{"compound": "orthorhombic ordered Sc₃Te₀.₅Se₀.₅", "space_group": "Amm2", "method": "DFT (r2SCAN)", "computed VBM–CBM gap [eV]": 0.00}
{"compound": "In3Ga2As4Sb", "space_group": "R3m", "system": "(11-20) surface, 4.2 Å film", "method": "hybrid DFT (HSE06)", "computed VBM–CBM gap [eV]": 2.05}
{"compound": "tetragonal ZrTa₂Nb₃", "space_group": "P4/mmm", "system": "(110) surface, t_film = 4.7 Å", "method": "hybrid DFT (HSE06)", "computed VBM–CBM gap [eV]": 0.00}
{"compound": "tetragonal Sc₄FeCo₃", "space_group": "I4/mmm", "system": "(100) surface, t_film = 8.7 Å", "method": "hybrid DFT (HSE06)", "computed VBM–CBM gap [eV]": 0.00}
{"compound": "orthorhombic ordered Mg₀.₆Zn₀.₄", "space_group": "Immm", "system": "(100) surface, t_film = 8.8 Å", "method": "hybrid DFT (HSE06)", "computed VBM–CBM gap [eV]": 0.00}
{"compound": "cubic molybdenum dioxide", "space_group": "Fm3̄m", "method": "hybrid DFT (HSE06)", "computed VBM–CBM gap [eV]": 2.52}
{"compound": "rhombohedral InSnBr₃", "space_group": "R3̄", "system": "(101̄0) surface, t_film = 4.5 Å", "method": "HSE12s", "computed VBM–CBM gap [eV]": 3.54}
{"compound": "Ca2BN2F", "space_group": "Pnma", "system": "(001) surface, 5.0 Å film", "method": "DFT-PBEsol", "computed VBM–CBM gap [eV]": 1.07}
{"compound": "Sc2Fe3Si", "space_group": "P63/mmc", "method": "DFT-PBEsol", "computed VBM–CBM gap [eV]": 0.00}
{"compound": "monoclinic Sr₂Sc₂O₅", "space_group": "C2/m", "system": "(001) surface, t_film = 11.1 Å", "method": "DFT (r2SCAN)", "computed VBM–CBM gap [eV]": 3.88}
{"compound": "tetragonal vanadium(III) oxyfluoride", "space_group": "P4₁2₁2", "method": "PBEsol+DMFT", "computed VBM–CBM gap [eV]": 1.62}
{"compound": "Zr2Nb3Fe", "space_group": "R-3m", "method": "DFT (r2SCAN)", "computed VBM–CBM gap [eV]": 0.00}
{"compound": "Ir2AlInO8", "space_group": "P-1", "method": "DFT (LDA)", "computed VBM–CBM gap [eV]": 0.00}
{"compound": "tetragonal SrGaAlSe₄", "space_group": "P4/nbm", "system": "(100) surface, t_film = 15.3 Å", "method": "r2SCAN+D3(BJ)-ATM", "computed VBM–CBM gap [eV]": 2.50}
{"compound": "D1a MoNi₄", "system": "(100) surface, t_film = 11.3 Å", "method": "hybrid DFT (HSE06)", "computed VBM–CBM gap [eV]": 0.00, "measured": "bulk MoNi4 (I4/m): band gap 0 eV (metallic, no gap)"}
{"compound": "post-perovskite magnesium metagermanate", "method": "vdW-DF-cx", "computed VBM–CBM gap [eV]": 3.08, "measured": "MgGeO3 (Pbca): optical gap 5.68 eV (polycrystal, 295 K, diffuse reflectance)"}